Q: What does optB88-vdW give for FeMn4 in No. 87 (remark: not the ground state; doubtful)?
A: The ΔE_f is 0.02 eV atom⁻¹.

Task: estimate the MACE-MPA-0 (machine-learned potential) result for CuS in No. 216 (remark: without LO-TO splitting).
Answer: maximum zone-center phonon frequency (no LO-TO splitting) 252 cm-1
Measurements on CuS (hexagonal, P63/mmc) find a highest zone-centre phonon of 474 cm⁻¹ (film, Raman spectroscopy).

Q: What does HSE06 give for NaMg2GaO4 in No. 121 (remark: doubtful)?
A: The directionally averaged hole effective mass (harmonic mean) is 6.881 mₑ.

Task: estimate the vdW-DF3-opt1 result for In in I4/mmm.
Answer: atomic volume 26.2 Å3/atom
In the lab, it shows a volume of 25.49 Å³/atom (diffraction).